DFT results

Within DFT (LDA), TaSbBr in #156 is found to have an average electron speed at the Fermi level of 4.971 10⁵ m/s.
Within PET-OMat-S (machine-learned potential), TaNbCN in #123 is found to have a Voigt–Reuss–Hill shear modulus of 133.2 GPa, a Hill-averaged Young's modulus of 348.7 GPa, an elastic tensor component C11 of 456.4 GPa, an elastic tensor component C12 of 300.7 GPa, an elastic tensor component C13 of 148.8 GPa and an elastic tensor component C33 of 631.6 GPa.
Within DFT-PBE, LaSbO3 in P21/m is found to have a mean distance d_avg of the 3 nearest atoms from the Sb site of 2.044 angstrom.
LiSbSe2 in #156 was studied in TPSS (remark: doubtful: it includes the strain energy of another functional's geometry), where its E_form equals -0.6 eV/atom.
ordered Zn0.5Cd0.5SnO3 in #146 was studied in PBE0@PBE, where its computed electronic band gap equals 3.6 eV.
Within DFT-PBE, TiTaAl2 in #47 (at 3 GPa) is found to have a D(E) averaged from about 0.2 eV below to about 0.2 eV above EF of 0.640 states/eV per atom and an average electron speed at the Fermi level of 4.141 10⁵ m/s.
Within DFT (r2SCAN), ordered LaTa0.5Nb0.5O4 in #3 is found to have a mean distance d_avg of the 8 nearest atoms from the La site of 2.509 angstrom.
CoCu2 in #164 was studied in MACE-MPA-0 (machine-learned potential), where its bulk modulus B0 equals 150 GPa.
Within DFT-PBEsol, PdAu in #166 ((0001) plane strained biaxially by +1%) is found to have a D(E) averaged from about 0.2 eV below to about 0.2 eV above EF of 0.662 states/eV per atom, an average electron speed at the Fermi level of 4.987 10⁵ m/s, an elastic strain energy of 2.560 meV atom⁻¹ and an average in-plane stress (tensile positive) of 2.544 GPa.
Within DFT-PBEsol, CoAgAl2 in #123 (constrained to the CoCuAl2 lattice) (remark: doubtful) is found to have a largest atomic spin magnetic moment of 0.450 μ_B.
Hf3TaTi2N6 in #12 (-4.5% biaxial strain parallel to (001), zero out-of-plane strain) was studied in DFT-PBEsol, where its computed electronic band gap equals 0.0 eV.
Within DFT-PBEsol, K2LiVS4 in Fddd (+2% biaxial strain in the (001) plane, other dimensions held) is found to have a harmonic mean of the directional hole effective masses of 1.776 m0, an elastic strain energy of 1.836 meV atom⁻¹ and an average in-plane stress (tensile positive) of 0.798 GPa.
Zr2VN3 in #164 was studied in PET-OMat-S (machine-learned potential) (remark: without LO-TO splitting), where its highest phonon wavenumber at q = 0 (without LO–TO splitting) equals 516 cm⁻¹.
In experiments on HfSiO4 (hafnon (zircon structure), I41/amd), the formation enthalpy is -3.5422 eV/atom (298 K, drop solution calorimetry). hafnium silicate in #115 was studied in MACE-MPA-0+D3(BJ) (machine-learned potential), where its E_form equals -2.9 eV/atom.
ordered Sc0.25Ga0.5Al0.25N in #35 was studied in DFT-PBE, where its harmonic mean of the directional hole effective masses equals 0.447 m0 and its total-energy difference E − E(ordered P4mm) equals -13.33 meV atom⁻¹.
Hf2GeSiO8 in I-4m2 was studied in DFT-PBE, where its computed smallest direct gap equals 4.385 eV.
Within TPSS, GeSc2SeTe3 in #44 (+1.5% uniaxial deformation along [001], cell otherwise fixed) is found to have a computed smallest direct gap of 0.346 eV.
In the lab, SnS2 (P-3m1) shows a smallest direct gap of 2.88 eV (optical measurement). 1T-tin disulfide was studied in PBE0, where its computed smallest direct gap equals 3.412 eV.
When SrTiO3 (Pm-3m) is measured, the volume is 11.91 Å³/atom (diffraction). Within SevenNet-l3i5 (machine-learned potential), SrTiO3 in P4mm is found to have a cell volume per atom of 12 Å^3/atom.
Within DFT-PBE, Fe3Co2Pd in #65 is found to have a cell volume per atom of 12 Å^3/atom.
As measured, PbHfO3 (Pbam) has a volume of 14.12 Å³/atom (diffraction). cubic lead hafnate in #221 (relaxed from Pmmm) was studied in DFT (r2SCAN), where its cell volume per atom equals 14 Å^3/atom.
Within DFT-PBE, a sheet of Bi2InSbTe6 is found to have a lattice parameter a of 4.359 angstrom, a length of lattice vector b of 7.512 angstrom, a mean nearest-neighbor separation of 3.038 angstrom, a distance between the outermost atomic planes of 7.449 angstrom, a shortest Sb nearest-neighbour distance of 2.954 angstrom and a largest Sb–ligand distance in the first coordination shell of 3.244 angstrom.
Within DFT-PBE, NiCu in #65 is found to have a crystallographic density Dx of 8.875 g/cm³, a mean nearest-neighbor separation of 2.462 angstrom, a lattice parameter a of 2.616 angstrom, a length of lattice vector b of 4.172 angstrom, a unit-cell parameter c of 4.190 angstrom and a mean distance d_avg of the 10 nearest atoms from the Ni site of 2.496 angstrom.
Experiment gives MgS (Fm-3m) a volume of 17.61 Å³/atom (diffraction). niningerite (magnesium sulfide) was studied in DFT (r2SCAN), where its cell volume per atom equals 18 Å^3/atom.
Within DFT-PBEsol, ordered AlAs0.75Sb0.25 in #25 (remark: doubtful) is found to have a mean nearest-neighbor separation of 2.487 angstrom.
GeTiO4 in #149 ((0001) plane strained biaxially by -1%) was studied in AM05 (remark: doubtful), where its harmonic mean of the directional hole effective masses equals 2.453 m0.
Within DFT-PBEsol, Al6P5As in #8 (constrained to the Ga6P5As lattice) is found to have a computed electronic band gap of 1.3 eV.
Within PET-OMat-S (machine-learned potential), ZrTaCu2 in #51 is found to have a cell volume per atom of 16 Å^3/atom.
Within DFT-PBEsol, InScO3 in R3m is found to have a bulk modulus B0 of 165 GPa.
ordered Cd0.5Zn0.5O in #26 ((010) plane strained biaxially by +0.75%) was studied in DFT-PBEsol, where its lattice parameter a equals 3.405 angstrom, its length of lattice vector b equals 5.932 angstrom, its unit-cell parameter c equals 5.532 angstrom, its crystallographic density Dx equals 6.234 g/cm³, its mean nearest-neighbor separation equals 2.029 angstrom and its shortest Cd nearest-neighbour distance equals 2.186 angstrom.
NaCrO2 in C2/m (-1.5% uniaxial strain along [001]) was studied in MACE-MPA-0 (machine-learned potential), where its elastic strain energy equals 1.616 meV atom⁻¹ and its σ (uniaxial, tension positive) equals -3.203 GPa.
Ti6AgAu in #139 was studied in DFT (r2SCAN) (remark: doubtful), where its cell volume per atom equals 17 Å^3/atom.